Simulation summary

Q: What does r2SCAN give for CrMnBi₂ intermetallic (Pnnm)?
A: The mean density of states in a window of roughly ±0.2 eV centred on E_F is 0.375 states/eV per atom, the spin polarization near the Fermi level is 33.41 % and the largest single-site spin moment (m_max) is 3.872 μ_B.

Task: estimate the HSE06@PBE result for α-NaS (P-62m) (at 1 GPa).
Answer: calculated energy gap 1.86 eV

Q: What does HSE06 give for BiSi₂NbO₈ (I4̄m2) (+1.5% uniaxial strain along [001])?
A: The calculated smallest direct gap is 1.991 eV.

Task: estimate the LDA+SOC result for InGa₃Se₃S (P3m1) (at 1 GPa).
Answer: conduction-band effective mass 0.09 mₑ

Task: estimate the HSE06@PBE result for lanthanum bismuth aluminum oxide (LaBiAl₂O₆) (P4₂/mcm) (-1% biaxial strain in the (001) plane).
Answer: calculated energy gap 4.15 eV

Task: estimate the r2SCAN result for TiMo3N2 (Imm2) (+1.5% shear strain between [010] and [100]).
Answer: calculated energy gap 0.00 eV

Task: estimate the SevenNet-0 (machine-learned potential) result for ScMnCo intermetallic (Imma) (remark: not the ground state).
Answer: mean atomic volume 13.7 A^3/atom

Task: estimate the RPBE result for vanadium tungsten nitride (VW₂N₃) (R32) (R32 order with 42% unlike pairs) (remark: doubtful: it includes the strain energy of another functional's geometry).
Answer: heat of formation -0.29 eV per atom

Q: What does rSCAN give for indium aluminum oxide (InAlO₃) (R3m) (on the lattice of GaAlO3)?
A: The hole conductivity effective mass (directional harmonic mean) is 4.420 mₑ.

Task: estimate the SevenNet-0 (machine-learned potential) result for Cd2ZnO3 (P-6m2).
Answer: single-crystal elastic constant C44 38.99 GPa, VRH Poisson's ratio 0.398, polycrystalline longitudinal elastic wave velocity v_l 4.794 km s⁻¹, S-wave velocity of the polycrystalline material 1.973 km s⁻¹ and Debye temperature from elastic constants 270.9 K

Q: What does HSE06 give for tantalum tungsten chromium nitride (TaWCrN₃) (P3m1)?
A: The net magnetization is 0.35 μB/atom.

When unstrained CoNi3 (alloy, Fm-3m) is measured, the ordered moment is 1.9 μB (for Co, neutron diffuse scattering).
Q: What does r2SCAN give for CoNi3 (Cmmm) (+1% biaxial strain in the (001) plane)?
A: The mean density of states in a window of roughly ±0.2 eV centred on E_F is 0.981 states/eV per atom, the average electron speed at the Fermi level is 3.112 10⁵ m/s, the spin polarization near the Fermi level is -73.44 % and the largest single-site spin moment (m_max) is 1.926 μ_B.

Q: What does r2SCAN+D3(BJ)-ATM give for WMoS₃Se (P3m1)?
A: The calculated energy gap is 1.04 eV.

Task: estimate the PET-OMAD-S (machine-learned potential) result for CaVAsO₆ (Cm).
Answer: mean atomic volume 14.6 A^3/atom

Task: estimate the r2SCAN result for ScCN (C2/m) (on the lattice of ThCN).
Answer: mean nearest-neighbor separation 1.848 Å and mean distance between the scandium site and the 4 closest atoms 2.243 Å

Task: estimate the PBE result for an ultrathin sheet of GeBiSbTe₄ (+1% uniaxial strain in its plane, at right angles to a shortest lattice vector).
Answer: calculated smallest direct gap 0.969 eV

Q: What does PBEsol give for titanium manganese silicide (TiMnSi₂) (Pmn2₁)?
A: The heat of formation is -0.58 eV per atom.

Q: What does PBE give for InAlAsSb (Pmm2) (-1% biaxial strain in the (001) plane) (remark: without LO-TO splitting)?
A: The ω_max(Γ) is 322 cm-1.

Q: What does MACE-MPA-0 (machine-learned potential) give for GaAlAsSb (Pmm2)?
A: The bulk modulus K is 56 GPa.

Q: What does rSCAN give for Ta5NbRu6 (C2/m) (at 6 GPa)?
A: The mean density of states in a window of roughly ±0.4 eV centred on E_F is 0.774 states/eV per atom.

Task: estimate the WC result for TaSiGeC (R3m).
Answer: heat of formation 0.31 eV per atom

Task: estimate the PBE result for delafossite PdCoO2 (R-3m) (-1.5% uniaxial strain along [1-100]) (remark: doubtful).
Answer: mean density of states in a window of roughly ±0.2 eV centred on E_F 0.192 states/eV per atom

Task: estimate the PET-OMat-S (machine-learned potential) result for zirconium bismuth phosphide (Zr₄Bi₅P₃) (Pm).
Answer: min. optical phonon freq. at Γ (imag. as negative) 24.24 cm-1

Q: What does PBEsol give for rhombohedral AgBiSe2 (R-3m) (+1.2% uniaxial strain along [11-20])?
A: The min. optical phonon freq. at Γ (imag. as negative) is 66.52 cm-1.